Computed values

compound & symmetry & case & method & volume [Å³/atom] & experiment \\
\hline
monoclinic Ir₄SiSnZr₂ & C2/m, No. 12 & periodic 2/2 multilayer & PBEsol & 17 & - \\
orthorhombic BaN₄Sn₂Sr & P222₁, No. 17 & periodic 2/2 multilayer & r2SCAN & 18 & - \\
tetragonal AlBeGaTe₄ & I4̄, No. 82 & periodic 1/1 multilayer & BEEF-vdW & 30 & - \\
LuGe & Cmcm & - & r2SCAN & 21 & - \\
SiTe2 & Pa-3 & - & BEEF-vdW & 27 & - \\
orthorhombic NSnTi₃ & Cmcm, No. 63 & - & r2SCAN & 15 & - \\
hexagonal Cu₃MoNi₃Ta & P6̄m2, No. 187 & periodic 1/1 multilayer & EAM (force field) & 12 & - \\
2H-SnS2 & P-3m1 & - & HSE06+D3 & 23 & - \\
orthorhombic Ba₄GaHg₃ & Pmm2, No. 25 & - & PET-OMat-S (machine-learned potential) & 39 & - \\
tetragonal BrIO₄Sr₂Y₂ & P4mm, No. 99 & periodic 2/2 multilayer & HSE06 & 22 & - \\
monoclinic Si₄TaTi & P2/c, No. 13 & periodic 2/2 multilayer & PBEsol & 14 & - \\
trigonal diniobium carbide & P3̄m1, No. 164 & - & PBEsol & 14 & - \\
NaCl-type tin telluride & - & - & LDA & 30 & volume = 31.11 Å³/atom (diffraction) \\
tetragonal CuHf & P4/nmm, No. 129 & - & HSE06 & 17 & - \\
orthorhombic LiNaNbSe₆Ta & Amm2, No. 38 & periodic 2/2 multilayer & r2SCAN & 34 & - \\
tetragonal Fe₄GeMn₂Si & P4/mmm, No. 123 & periodic 1/1 multilayer & WC & 11 & - \\